Simulation summary

When a germanium dopant on an antimony site (GeSb) (site 1 of 2) in Al6Sb4AsP (P2) (1/8 substitution) is calculated with PBE+D3(BJ), the calculated largest gap near E_F is 0.763 eV and the calculated gap between the highest occupied and lowest unoccupied levels is 0.000 eV.
When the (100) facet of ZrTiGeSi3 (C2) (8.7 Å thick film) is calculated with DFT-PBEsol, the E_surf is 1.7 J/m2.
We ran vdW-DF on neutral tellurium on the germanium site (TeGe) in α-GeTe (R3m) (+1.6% biaxial strain in the (0001) plane, 32-atom supercell) (remark: doubtful) and found that its net spin magnetisation per cell is 0.145 μB and its highest spin magnetic moment among all atomic sites is 0.042 μB.
When the (010) surface of NbMnP (Pnma) (7.1 Å film) is calculated with DFT (r2SCAN), the net magnetic moment μ is 0.9 Bohr magnetons per atom.
We ran PET-OMAD-S (machine-learned potential) on CsTlPb2Br6 (Pmn21) and found that its elastic-constant Debye temperature T_D is 111.0 K.
When P substituting for C in Ge3C (P2/m) (25% P) is calculated with DFT (r2SCAN), the N(E) within ~0.4 eV of E_F is 0.195 states/eV per atom.
We ran DFT-PBEsol on the (11-20) facet of PbSbAsO6 (P312) (7.7 Å thick film) and found that its E_surf is 0.9 J/m2.
When Hf2Si (I4/mcm) is calculated with DFT (LDA), the length of lattice vector a is 6.454 Å and the c-axis length is 5.105 Å. Experiment gives it a = 6.48, c = 5.21 Å (tetragonal).
When a neutral missing tellurium atom (VTe) (next to 2 Bi and 1 Sb) in a sheet of Bi2Sb2SeTe5 (relative to the pure elements, supercell of 20 atoms) is calculated with WC (remark: doubtful: it includes the strain energy of another functional's geometry), the E_f is 1.2 eV.
When the (110) facet of RuRhAl2 (P4/mmm) (6.3 Å thick film) is calculated with DFT-PBE (remark: doubtful: it includes the strain energy of another functional's geometry), the E_surf is 2.2 J/m2.
When the (11-20) facet of BaS (P6_3/mmc) (4.4 Å thick film) is calculated with DFT (r2SCAN), the avg. NN distance r_NN is 2.986 Å, the separation of the film's two opposite outermost atomic planes is 2.015 Å and the shortest nearest-neighbor distance is 2.986 Å.
We ran HSE03 on the (010) facet of In3PSb2 (Imm2) (6.7 Å thick film) and found that its VBM depth below vacuum is 5.1 eV.
We ran DFT-PBEsol on La2ScInO6 (P21/c) and found that its harmonic mean of the directional hole effective masses is 1.157 m_e and its mixing energy relative to LaInO3 and LaScO3 in the Pnma structure is -0.998 meV atom⁻¹.
We ran HSE06@PBE on a neutral missing oxygen atom (VO) (site 4 of 6) in Ga3AlO6 (Cm) (30-atom host supercell) and found that its calculated largest gap near E_F is 2.548 eV and its calculated gap between the highest occupied and lowest unoccupied levels is 2.548 eV. In the lab, Al0.5Ga1.5O3 (alloy, monoclinic beta, C2/m) shows a band gap of 5.15 eV (film, XPS energy loss onset).
We ran DFT-PBEsol on a neutral interstitial hydrogen atom (H_{i}) in fcc Pt (27-atom host supercell) and found that its N(E) within ~0.4 eV of E_F is 1.434 states/eV per atom.
When InGa2Al3P6 (Cm) is calculated with DFT-PBEsol, the formation energy from the elements is -0.4 eV/atom.
When Sb2SeTe2 (R3m) is calculated with r2SCAN+D3(BJ) (remark: doubtful: it includes the strain energy of another functional's geometry), the formation energy from the elements is -0.2 eV/atom.
We ran DFT (r2SCAN) on a neutral missing thorium atom (VTh) in ThNi2 (Fd-3m) (thorium-rich, 24 atoms/cell) and found that its E_f is -1.5 eV.
When a thin film exposing the (100) face of TiSi (≈7 Å thick, Ti → Hf substitution at the outermost Ti sites) is calculated with PW91, the calculated band gap is 0.0 eV.
When the (11-20) facet of BaPtZnGa (R3m) (6.6 Å thick film) is calculated with PET-MAD-S 1.6 (machine-learned potential), the E_surf is 0.8 J/m2.
When the (11-20) surface of δ-WN (P-6m2) (8.6 Å film) is calculated with DFT-PBE, the vacuum work function is 4.5 eV. Experiment gives WN (phase not stated) a work function of 5 eV.
When the (100) surface of CaC2-type LuC2 (I4/mmm) (3.5 Å film) is calculated with DFT-PBEsol, the N(E) within ~0.2 eV of E_F is 0.251 states/eV per atom.
We ran PET-OMAD-S (machine-learned potential) on TiTaCN (R3m) and found that its atomic volume is 10 Å^3/atom.
We ran PBE0@PBE on a 2D sheet of Al7GaTe4Se4 (remark: doubtful) and found that its VBM depth below vacuum is 5.9 eV.
We ran DFT (r2SCAN) on the (10-11) facet of boron subarsenide (B6As) (9.7 Å thick film) and found that its VBM depth below vacuum is 5.6 eV.
We ran SCAN on a neutral missing silicon atom (VSi) (3-fold site) in Ge5Si2C5 (Pm) (24-atom host supercell) and found that its N(E) within ~0.4 eV of E_F is 0.152 states/eV per atom.
When an arsenic dopant on a selenium site (AsSe) in Cd2SeTe (R3m) (1/7 substitution) is calculated with DFT (r2SCAN), the calculated largest gap near E_F is 0.757 eV and the calculated gap between the highest occupied and lowest unoccupied levels is 0.000 eV.
When a neutral missing oxygen atom (VO) in rhombohedral AlLaO3 (relative to the pure elements, supercell of 40 atoms) is calculated with DFT-PBEsol, the E_f is 6.3 eV.
We ran SevenNet-0 (machine-learned potential) on a neutral O vacancy (site 2 of 2) in HfZrO4 (P-4m2) (under -0.75% of biaxial strain in the (001) plane, 24-atom cell, from the pure elements) and found that its E_f is 6.2 eV.
When a neutral missing hydrogen atom (VH) (site 2 of 2) in LiH2N (C2) (32-atom host supercell) is calculated with r2SCAN+D3(BJ), the net spin magnetisation per cell is 1 μB and the highest spin magnetic moment among all atomic sites is 0.597 μB.
We ran SCAN on Ga2O3 (R-3) (remark: doubtful: it includes the strain energy of another functional's geometry) and found that its formation energy from the elements is -2.0 eV/atom. When Ga2O3 (C2/m) is measured, the formation enthalpy is -1080 kJ/mol, or -2.239 eV/atom (298 K).
When a neutral Cd vacancy (site 1 of 2) in Cd2TiSnO6 (R3) (40-atom cell, from the pure elements) is calculated with DFT-PBEsol, the E_f is 5.3 eV.